Zn2Cd3Te5 [Cm] (+1.6% biaxial strain in the (100) plane, other dimensions held) was studied in HSE06 (remark: doubtful: the k-mesh, or the interpolation on it, may be too coarse), where its computed smallest direct gap equals 1.564 eV. In the lab, Zn0.40Cd0.60Te (alloy, F-43m) shows a band gap of 1.84 eV (film, 4.5 K, exciton photoluminescence plus binding energy).
CaAt2 [P-3m1] (+2% biaxial strain in the (0001) plane) was studied in HSE06+D3, where its computed smallest direct gap equals 3.738 eV, its directional harmonic mean hole mass ⟨1/m_h*⟩⁻¹ equals 0.594 mₑ, its elastic strain energy equals 3.130 meV/atom and its direction-averaged in-plane stress σ_ip (positive for tension) equals 0.561 GPa.
Within HSE06, LaBaNaBr6 [P3] (+1% biaxial strain in the (0001) plane, other dimensions held) is found to have a computed smallest direct gap of 5.189 eV, an elastic strain energy of 1.112 meV/atom and a direction-averaged in-plane stress σ_ip (positive for tension) of 0.596 GPa.
NbCs3O4 [I-42m] was studied in HSE06, where its computed smallest direct gap equals 4.680 eV, its Hill shear modulus equals 7.56 GPa, its E_Hill equals 20.72 GPa, its C11 equals 36.30 GPa, its C12 equals 19.95 GPa and its C13 equals 23.30 GPa.
Within rVV10, Pb2GeBr6 [R-3m] is found to have a computed smallest direct gap of 1.911 eV.
Within HSE06, NaCl-type gallium(III) nitride (+1.5% biaxial strain in the (110) plane) is found to have a computed smallest direct gap of 3.778 eV, an elastic strain energy of 7.392 meV/atom and a direction-averaged in-plane stress σ_ip (positive for tension) of 8.309 GPa. In the lab, unstrained GaN (wurtzite, P63mc) shows a band gap of 3.4 eV (optical).
N [P-1] (+1.5% uniaxial strain along [010]) was studied in HSE06+D3(BJ), where its computed smallest direct gap equals 9.209 eV and its directional harmonic mean hole mass ⟨1/m_h*⟩⁻¹ equals 4.801 mₑ. Measurements on N2 (Pa-3) find an optical gap of 8.5 eV (film, 6 K, VUV absorption).
Within SOGGA, Bi4Au3La3 [I-43d] is found to have a computed smallest direct gap of 0.422 eV.
C7H3F2N [P21/m] was studied in HSEsol, where its computed smallest direct gap equals 4.449 eV.
Ga4BP5 [R3m] was studied in PBEsol, where its computed smallest direct gap equals 0.675 eV.
cristobalite-like germanium diselenide [I-42d] was studied in GW (G₀W₀@PBEsol), where its computed smallest direct gap equals 2.644 eV. When GeSe2 (P21/c) is measured, the band gap is 2.5 eV (crystalline).
Ca4N2HCl [R-3m] was studied in GW (G₀W₀@r2SCAN), where its computed smallest direct gap equals 3.472 eV.
BaSeI [Immm] was studied in HSE06, where its computed smallest direct gap equals 3.191 eV.
Ge3Si3N8 [R3] (-3% uniaxial strain along [0001]) was studied in GLLB-SC, where its computed smallest direct gap equals 4.950 eV.
Within PBE0, BeCN2 [I-42d] is found to have a computed smallest direct gap of 6.676 eV.
thortveitite-type scandium pyrogermanate was studied in LDA, where its computed smallest direct gap equals 4.454 eV.
TaBiBa2O6 [C2/m] was studied in vdW-DF3-opt1, where its computed smallest direct gap equals 2.541 eV. As measured, TaBiBa2O6 (R-3) has a band gap of 3.2 eV (film, 40 nm, optical absorption).
Sn2Ge2SeSTe2 [Pm] (at 1 GPa) was studied in PBE0 (remark: doubtful: the k-points may have missed a band edge, or a crossing of bands), where its computed smallest direct gap equals 1.091 eV.
SnSrF6 [R-3] was studied in r2SCAN, where its computed smallest direct gap equals 6.772 eV.
Within DD-RSH-CAM, Bi2Se2ICl [P3m1] is found to have a computed smallest direct gap of 1.723 eV.
Within r2SCAN, CdMgRb2F6 [Fm-3m] (+2% biaxial strain in the (001) plane, other dimensions held) is found to have a computed smallest direct gap of 5.797 eV.
Pb5Ge3O8 [Cm] was studied in GW (G₀W₀@r2SCAN), where its computed smallest direct gap equals 2.587 eV.
InWO4 [P-3m1] (-2% biaxial strain in the (10-10) plane) was studied in r2SCAN+rVV10, where its computed smallest direct gap equals 4.144 eV.
AgCa2LiP2 [P-6m2] was studied in LC-ωPBE, where its computed smallest direct gap equals 6.294 eV.